First-principles data

antiperovskite Mn3NRh; DFT (r2SCAN); shear modulus: 93 GPa; Young's modulus: 233 GPa
SrCuN (Pnma); DFT (r2SCAN); shear modulus: 37 GPa; Young's modulus: 95 GPa
Fe3Si2V (C2/m, no. 12); DFT (r2SCAN); shear modulus: 148 GPa; Young's modulus: 367 GPa
Fe3Ni4Zr2 (C2/m, no. 12); DFT (r2SCAN); shear modulus: 60 GPa; Young's modulus: 160 GPa
BaW31 (Fm-3m, no. 225); DFT (r2SCAN); shear modulus: 147 GPa; Young's modulus: 378 GPa
Cd15AuO8Te8 (P1); DFT (r2SCAN); shear modulus: 13 GPa; Young's modulus: 36 GPa
trititanium aluminide (Ti3Al) (P63/mmc, no. 194); DFT (r2SCAN); shear modulus: 65 GPa; Young's modulus: 166 GPa [experiment: shear modulus = 59 GPa, Young's modulus = 145 GPa (α2)]
L12 TiAl3 (Pm-3m); DFT (r2SCAN); shear modulus: 79 GPa; Young's modulus: 194 GPa [experiment: TiAl3 (tI8, I4/mmm): shear modulus = 93 GPa (polycrystal, average of single-crystal constants); TiAl3 (I4/mmm): Young's modulus = 220 GPa (nanoindentation)]
Gd2OSe2 (Pnma); DFT (r2SCAN); shear modulus: 31 GPa; Young's modulus: 82 GPa
antiperovskite Ca3SnO (Pm-3m); DFT (r2SCAN); shear modulus: 52 GPa; Young's modulus: 121 GPa
Gd2O5Zr (C2/c, no. 15); DFT (r2SCAN); shear modulus: 62 GPa; Young's modulus: 164 GPa
Ag4Y3Zn4 (Immm, no. 71); DFT (r2SCAN); shear modulus: 26 GPa; Young's modulus: 71 GPa
P4Pa3Pd7 (C2/m, no. 12); DFT (r2SCAN); shear modulus: 29 GPa; Young's modulus: 82 GPa
Pt3Sb2 (Ibam, no. 72); DFT (r2SCAN); shear modulus: 25 GPa; Young's modulus: 70 GPa
lithium nickel silicate (Li2NiSiO4) (Pmn21, no. 31); DFT (r2SCAN); shear modulus: 52 GPa; Young's modulus: 132 GPa
ordered Ba0.25Sr0.75 (Pm-3m, no. 221); DFT-PBEsol; shear modulus: 6 GPa; Young's modulus: 16 GPa